Computed values

Q: What does HSE06 give for ordered Sr₀.₅Ca₀.₅AuGa(11-20) [P-3m1] (4.6 Å slab)?
A: The calculated band-gap energy is 0.00 eV.

Q: What does r2SCAN give for Cu2InAlS2Se2 [C2]?
A: The cell volume per atom is 21.3 Å³/atom.

Q: What does MS-PBEl give for the (10-10) surface of Y3PS2 [P-3m1] (13.5 Å film)?
A: The density of states within about 0.2 eV of the Fermi energy is 0.359 states/eV per atom.

Q: What does SevenNet-l3i5 (machine-learned potential) give for Ag7Cu2 [P-3m1]?
A: The cell volume per atom is 16.8 Å³/atom.

Task: estimate the HSE06 result for As2 In3 P1 [Pm].
Answer: calculated largest gap near EF 0.671 eV and calculated E_gap (HOMO-LUMO) 0.671 eV
When As2 In3 P1 (alloy, F-43m) is measured, the band gap is 0.7 eV (0 K, transmission edge and photoluminescence).

Task: estimate the HSE06 result for the Ti_Ge defect in orthorhombic MgGeN₂ [Pna2₁] (1 of 8 replaced).
Answer: unit-cell parameter a 5.527 Å, unit-cell parameter b 6.605 Å, c 5.167 Å, mean dopant–neighbour distance over the 4 closest atoms 1.904 Å and relative change in volume per atom 0.786 %

Task: estimate the PBEsol result for the Ag_Cu defect (site 2 of 2) in Co7 Cu3 [P-6m2] (11.1% Ag substitution).
Answer: unit-cell parameter a 2.471 Å, c 20.50 Å, mean dopant–neighbour distance over the 12 closest atoms 2.546 Å and relative change in volume per atom 1.671 %

Task: estimate the optB88-vdW result for ordered MgGa₄.₅Al₀.₅ [P4/mmm].
Answer: density of states within about 0.4 eV of the Fermi energy 0.380 states/eV per atom

Task: estimate the LDA result for Al4 Ir1 Ni2 Rh1(110) [P4/mmm] (4.1 Å slab).
Answer: work function 4.94 eV

Task: estimate the HSEsol result for Ag5 In1 Sr1(100) [I-4m2] (7.2 Å slab).
Answer: density of states within about 0.2 eV of the Fermi energy 0.300 states/eV per atom

Task: estimate the mBEEF result for In substituting for Bi in LaNiBi [P63/mmc] (1 in 12).
Answer: density of states within about 0.4 eV of the Fermi energy 0.545 states/eV per atom

Task: estimate the r2SCAN result for the Ga_B defect in B1 H4 Na1 [P4₂/nmc] (1 of 8 replaced).
Answer: unit-cell parameter a 4.369 Å, c 5.839 Å, mean dopant–neighbour distance over the 4 closest atoms 1.563 Å and relative change in volume per atom 5.800 %

Q: What does rMS-RPBEl give for the neutral As_Ga defect (next to 2 N) in As4 B5 Ga3 N4 [Cm] (relative to the pure elements, supercell of 32 atoms) (remark: doubtful: it includes the strain energy of another functional's geometry)?
A: The formation energy is 1.61 eV.

Task: estimate the r2SCAN result for fcc Ru.
Answer: density of states within about 0.2 eV of the Fermi energy 1.035 states/eV per atom and average Fermi velocity 7.098 10⁵ m/s

Task: estimate the r2SCAN+rVV10 result for Sn2PtS6 [C2/m].
Answer: direction-averaged hole mass mh (harmonic mean) 0.842 m0

Task: estimate the LAK result for Ge1 Mo1 Si1 [Cmmm].
Answer: calculated band-gap energy 0.00 eV